Calculated properties

Compound  Symmetry  Case  Theory  Remark  Result  experiment
Nb₂V₃Al  R-3m  +1.2% equibiaxial strain in (11-20)  r2SCAN  -  volume 15.4 Å³ per atom  -
Sn4SiGe3  R3m  -  PET-OMAD-S (machine-learned potential)  -  lowest Γ-point phonon frequency excluding acoustic modes (imaginary reported as negative) 31.41 cm-1  -
HfCu₃Se₂S₂  Cmm2  -  r²SCAN+SOC  -  DOS within ~0.4 eV of EF 0.693 states/eV per atom; ΔH_mix relative to HfCu₃S₄ (P-43m) and HfCu₃Se₄ (P-43m) -4.439 meV per atom  -
TlGaPBi  Cc  -  MACE-MPA-0 (machine-learned potential)  -  volume 29.9 Å³ per atom  -
In2GaAlN4  P3m1  -  HSE06  -  computed minimum direct band gap 1.607 eV  -
ordered In₀.₅Al₀.₅P₀.₇₅As₀.₂₅  R3m  cell parameters taken from In₂Ga₂P₃As  TM  -  computed band gap 0.75 eV  -
BaBiAsO₆  P312  -  LDA  -  ε(0) 12.0  -
Al2O3  R3m  +3% biaxial strain in the (0001) plane  N12-SX  -  computed minimum direct band gap 5.993 eV  unstrained Al2O3 (sapphire, R-3c): band gap 9.0 eV
MnCoNi10  C2/m  -  WC  -  net magnetization 0.92 μ_B/atom  -
InSbSeTe₂  C2/m  uniaxial [010] strain of +3%  rVV10  without LO-TO splitting  ω_max(Γ) 162 cm-1  -
ordered Mg₀.₄Cd₀.₆Te  I-4m2  -  HSE06  -  computed minimum direct band gap 2.146 eV  Mg0.4Cd0.6Te (alloy, F-43m): band gap 2.35 eV (film, 5 K)
Y2CuIn  Fm-3m  -  LDA  -  lowest Γ-point phonon frequency excluding acoustic modes (imaginary reported as negative) 46.12 cm-1  -
ordered Zr₃Mo₀.₅W₁.₅  Amm2  -  PET-MAD-S 1.6 (machine-learned potential)  -  E_f 0.17 eV atom⁻¹  -
ZrTiSi  I4/mmm  -  MACE-MPA-0 (machine-learned potential)  without LO-TO splitting  ω_max(Γ) 315 cm-1  -
Al4BP5  R3m  -  PBEsol  without LO-TO splitting  ω_max(Γ) 704 cm-1  -
CaMg₂Te₃  Immm  -  r2SCAN  -  E_f -1.27 eV atom⁻¹  -
wurtzite BP  P63mc  -2% biaxial strain in the (0001) plane  GFN1-xTB (tight binding)  -  volume 11.6 Å³ per atom  unstrained BP (F-43m): volume 11.68 Å³/atom (diffraction)
ZnTe  F-43m  [001], [110] shear strain component = +4.5%  PBEsol  -  lowest Γ-point phonon frequency excluding acoustic modes (imaginary reported as negative) 177.0 cm-1  -
B2 MnPd  -  -2.4% equibiaxial strain in (001)  SCAN  not the ground state  net magnetization 2.30 μ_B/atom  -
MoWV8  P-1  -  r2SCAN  -  volume 13.7 Å³ per atom  -
Rh₂CuTi₃  Cmmm  -  LDA  -  DOS within ~0.2 eV of EF 0.936 states/eV per atom  -
BeMgZn₂Te₄  P-42m  -  WC  -  reciprocal of the direction-averaged inverse hole effective mass 0.345 m_e  -
CaAlNi₄  F-43m  cell parameters taken from CaMgNi₄  HSEsol  -  computed band gap 0.00 eV  -
HfZr₂Pd  P4/mmm  -  PBEsol  -  E_f -0.37 eV atom⁻¹  -